{"compound": "Gd3GaO6", "space_group": "Cmc21", "method": "Boltzmann equation in the hybrid HSE06", "remark": "without scattering by spins", "κ_lat anisotropy (most conductive over least conductive direction) at T = 300 K in HSE06": 1.7, "lowest principal lattice thermal conductivity κ_lat at T = 300 K with the HSE06 hybrid functional [W/mK]": 3.16, "average κ_L at 300 K (HSE06, BTE) [W/mK]": 4.14, "lab value": "thermal conductivity 3.2 W/(m K) (polycrystal, 98% dense, 295 K, laser flash)"}
{"compound": "CrF2", "space_group": "Pbcn", "method": "Boltzmann equation in the hybrid HSE06", "remark": "without scattering by spins", "κ_lat anisotropy (most conductive over least conductive direction) at T = 300 K in HSE06": 5.6, "lowest principal lattice thermal conductivity κ_lat at T = 300 K with the HSE06 hybrid functional [W/mK]": 1.55, "average κ_L at 300 K (HSE06, BTE) [W/mK]": 5.17}
{"compound": "CaVO(AsO₄)", "space_group": "No. 4", "method": "Boltzmann equation in the hybrid HSE06", "remark": "without scattering by spins", "κ_lat anisotropy (most conductive over least conductive direction) at T = 300 K in HSE06": 1.4, "lowest principal lattice thermal conductivity κ_lat at T = 300 K with the HSE06 hybrid functional [W/mK]": 1.25, "average κ_L at 300 K (HSE06, BTE) [W/mK]": 1.61}
{"compound": "Cu₅ZnO₈", "space_group": "No. 119", "method": "Boltzmann equation in the hybrid HSE06", "remark": "without scattering by spins", "κ_lat anisotropy (most conductive over least conductive direction) at T = 300 K in HSE06": 1.3, "lowest principal lattice thermal conductivity κ_lat at T = 300 K with the HSE06 hybrid functional [W/mK]": 9.01, "average κ_L at 300 K (HSE06, BTE) [W/mK]": 10.87}